orthorhombic Rb$_{2}$PuCl$_{6}$ (Cmc2$_{1}$) was studied in r²SCAN+U, where its magnetization M equals 0.44 Bohr magnetons per atom.

tetragonal U$_{2}$IrC$_{2}$ (I4/mmm) was studied in r2SCAN, where its N_6d(E$_{F}$) of U in states/(eV·U atom) equals 0.22, its N_5f(E$_{F}$) of U in states/(eV·U atom) equals 1.24, its N_5d(E$_{F}$) of Ir in states/(eV·Ir atom) equals 0.15 and its N_2p(E$_{F}$) of C in states/(eV·C atom) equals 0.074.

orthorhombic RhPd$_{2}$Al$_{2}$ (Cmmm) was studied in r2SCAN, where its electric field gradient (EFG) V$_{zz}$ at aluminum nuclei equals 0.05 ×10²¹ V/m², its quadrupole asymmetry parameter for aluminum equals 0.84, its magnitude of C$_{Q}$(Al) equals 0.181 MHz and its highest NQR transition frequency for Al equals 0.049 MHz.

rhombohedral Tl$_{2}$Pb(SeO$_{4}$)$_{2}$ (R$\bar{3}$m) was studied in r²SCAN+rVV10, where its bulk-to-shear modulus ratio equals 3.34, its longitudinal wave velocity equals 3.02 km/s, its transverse acoustic velocity equals 1.40 km/s, its Debye sound velocity v$_{D}$ equals 1.58 km/s, its Debye temp. equals 186 K and its κ$_{min}$ equals 0.51 W m-1 K-1.

triclinic CuAl$_{2}$Se$_{3}$S (P1) was studied in HSE06, where its max abs(m) in Cu atomic spheres equals 0.40 μB and its max abs(m) in Se atomic spheres equals 0.14 μB.

orthorhombic TiFe$_{2}$Pd$_{6}$ (Fmmm) was studied in r2SCAN, where its N_3d(E$_{F}$) of Ti in states/(eV·Ti atom) equals 0.78, its N_3d(E$_{F}$) of Fe in states/(eV·Fe atom) equals 0.62 and its N_4d(E$_{F}$) of Pd in states/(eV·Pd atom) equals 0.20.

Within r2SCAN, AuInS2 (P63/mmc) is found to have an electric field gradient (EFG) V$_{zz}$ at indium nuclei of 2.34 ×10²¹ V/m², a quadrupole asymmetry parameter for indium of 0.00, a magnitude of C$_{Q}$(In) of 43.7 MHz, a highest NQR transition frequency for In of 7.28 MHz, an electric field gradient (EFG) V$_{zz}$ at sulfur nuclei of 4.25 ×10²¹ V/m² and a quadrupole asymmetry parameter for sulfur of 0.00.

CsNa3Li12Ge4O16 (I4/m) was studied in r2SCAN, where its modulus of rigidity (G) equals 36.9 GPa, its Young's modulus equals 94.5 GPa, its Poisson's ratio ν equals 0.28, its volumetric mass density equals 3.44 g/cm^3, its bulk modulus equals 71.3 GPa and its universal anisotropy equals 0.18.

Within r²SCAN+rVV10, monoclinic Ba$_{2}$CaAl$_{2}$As$_{4}$ (C2/m) is found to have a hole band mass in a direction inclined at 5° to [001] of 0.36 mₑ, a hole mass along the b-axis of 1.3 mₑ and a m* of holes at 5° from the normal to (100) of 2.2 mₑ.

orthorhombic AgAl$_{5}$ (Pmmm) was studied in r2SCAN, where its interband ε$_{2}$ at 0.5 eV equals 103, its interband ε$_{2}$ at 0.75 eV equals 86, its interband ε$_{2}$ at 1 eV equals 57, its interband ε$_{2}$ at 1.25 eV equals 41, its interband ε$_{2}$ at 1.5 eV equals 38 and its interband ε$_{2}$ at 2 eV equals 26.

Within r2SCAN, trigonal Zn$_{2}$InAs$_{2}$ (P$\bar{3}$m1) is found to have an interband ε$_{2}$ at 3 eV of 28 and an interband ε$_{2}$ at 5 eV of 7.8.

Within r2SCAN, tetragonal Ba$_{2}$RhPd$_{3}$Sb$_{4}$ (P$\bar{4}$m2) is found to have an unscreened Drude plasma energy of 4.02 eV, an unscreened plasma energy (minimum over polarisation directions) of 1.33 eV, a lowest volume plasmon energy E$_{p}$ of 12.23 eV, a plasmonic figure of merit −ε′/ε″ at 633 nm of 0.38, a solar absorptivity of the opaque material of 44 % and a T$_{vis}$ of a 10 nm film of 50 %.

Within r2SCAN, Y5Mg4Ga (P4/mmm) is found to have a 4d-projected electron count per Y site in the occupied bands of 2.4, a mean energy of the filled yttrium 4d states measured from the Fermi level of -1.21 eV, a 4s-projected electron count per Ga site in the occupied bands of 1.2, a mean energy of the filled gallium 4s states measured from the Fermi level of -6.29 eV, a 4p-projected electron count per Ga site in the occupied bands of 2.5 and a mean energy of the filled gallium 4p states measured from the Fermi level of -1.86 eV.

Within r2SCAN, trigonal InAlIrO$_{6}$ (P$\bar{3}$1c) is found to have a hole eff. mass (ab plane) of 4.2 mₑ and a hole effective mass along the c axis of 2.6 mₑ.

tetragonal K$_{2}$AgAuH$_{6}$ (I4/mmm) was studied in r2SCAN, where its 1s-projected electron count per H site in the occupied bands equals 1.3 and its occupied H 1s band centre relative to the VBM equals -3.92 eV.

Within HSE06, hexagonal Zn$_{2}$InGaO$_{5}$ (P6$_{3}$/mmc) is found to have a computed lowest direct bandgap of 3.06 eV and a computed band gap with SOC of 3.04 eV. Experimentally, Zn2InGaO5 (P63/mmc) has a band gap of 3.23 eV (powder, optical gap) and a band gap of 3.16 eV (powder, diffuse reflectance).

Within HSE06, orthorhombic RbMg$_{2}$Cl$_{5}$ (Cmcm) is found to have a computed lowest direct bandgap of 6.13 eV and a computed band gap with SOC of 6.10 eV.

monoclinic Li$_{3}$ScNp$_{2}$Se$_{6}$ (C2/m) was studied in r2SCAN, where its electric field gradient (EFG) V$_{zz}$ at scandium nuclei equals -0.32 ×10²¹ V/m², its quadrupole asymmetry parameter for scandium equals 0.44, its magnitude of C$_{Q}$(Sc) equals 1.71 MHz and its highest NQR transition frequency for Sc equals 0.359 MHz.

tetragonal CoPd$_{4}$Pt$_{4}$ (I4/mmm) was studied in r2SCAN, where its Pt–Pt nearest-neighbor distance equals 2.69 Å and its minimum Co–Pd interatomic distance equals 2.72 Å.

monoclinic C$_{8}$H$_{15}$NO$_{6}$ (P2$_{1}$) was studied in r²SCAN+rVV10, where its [101] hole mass equals 1.8 mₑ, its hole mass along the b-axis equals 36 mₑ and its m*$_{h}$ (25° off [10$\bar{1}$]) equals 42 mₑ.

Within r2SCAN, tetragonal Nb$_{2}$Rh$_{2}$GaSb (I$\bar{4}$2d) is found to have a ⟨V$_{Bader}$⟩(Nb) of 15.3 Å³, a ⟨V$_{Bader}$⟩(Rh) of 20.8 Å³, a ⟨V$_{Bader}$⟩(Ga) of 16.6 Å³ and a ⟨V$_{Bader}$⟩(Sb) of 22.8 Å³.

Within r2SCAN, tetragonal CaYPd (I4mm) is found to have a N_3d(E$_{F}$) of Ca in states/(eV·Ca atom) of 0.59, a N_4d(E$_{F}$) of Y in states/(eV·Y atom) of 0.96 and a N_4d(E$_{F}$) of Pd in states/(eV·Pd atom) of 0.16.

orthorhombic Na$_{2}$CaMgSb$_{2}$ (Pmc2$_{1}$) was studied in r²SCAN+rVV10, where its mean Bader effective charge Q$_{B}$ of Na equals 0.81 e, its mean Bader effective charge Q$_{B}$ of Ca equals 1.40 e, its mean Bader effective charge Q$_{B}$ of Mg equals 1.51 e and its mean Bader effective charge Q$_{B}$ of Sb equals -2.26 e.

Within r2SCAN, tetragonal CuAlSiSe$_{4}$ (I$\bar{4}$) is found to have a bulk-to-shear modulus ratio of 1.72, a longitudinal wave velocity of 4.28 km/s, a transverse acoustic velocity of 2.45 km/s, a Debye sound velocity v$_{D}$ of 2.72 km/s, a Debye temp. of 284 K and a κ$_{min}$ of 0.63 W m-1 K-1.

Within r2SCAN, tetragonal Fe$_{4}$Rh$_{3}$ (I4/mmm) is found to have an optical absorption per unit volume of a small spherical particle in water between 400 and 700 nm of 12 μm²/μm³ and an optical absorption per unit volume of a small spherical particle in water between 700 and 1350 nm of 3.9 μm²/μm³.

Within r²SCAN+SOC, LiBr·H2O (Cmcm) is found to have a spin splitting of the valence band of 0.00 meV, a linear-in-k valence-band spin-splitting parameter of 0.00 eV Å, a spin splitting Δ$_{CB}$ of 0.00 meV and a linear spin-splitting coefficient of the conduction band of 0.00 eV Å.

Within r²SCAN+rVV10, rubidium cerium iron sulfide (RbCeFeS3) (Cmcm) is found to have a net magnetization of 0.22 T and a spin polarization of the density of states at the Fermi level of -100 %.

Within r²SCAN shifted to the HSE06 gap, monoclinic RbCr$_{5}$S$_{8}$ (C2/m) is found to have a long-wavelength index of refraction of 2.84, a high-frequency dielectric constant ε$_{∞}$ of 8.07, a RI at 589 nm of 3.34, a Δn(λ → ∞) of 0.143, a 589 nm birefringence of 0.148 and a direct-transition absorption onset at α = 1 × 10⁴ cm⁻¹ of 2.20 eV.

Within r²SCAN+U, trigonal YCrWO$_{6}$ (P$\bar{3}$1c) is found to have a net magnetization of 0.32 T.

cubic UB$_{12}$ (uranium dodecaboride) (Fm$\bar{3}$m) was studied in r2SCAN, where its bulk elastic modulus equals 234 GPa. Experimentally, UB12 (Fm-3m) has a bulk modulus of 249 GPa.

CaP2O6 (Cc) was studied in r2SCAN, where its average volume per atom equals 12.8 Å^3/atom. In experiments on it, the volume is 12.78 Å³/atom (273 K, diffraction).

Sr3Th2PuN6 (C2/m) was studied in HSE06, where its computed lowest direct bandgap equals 1.43 eV.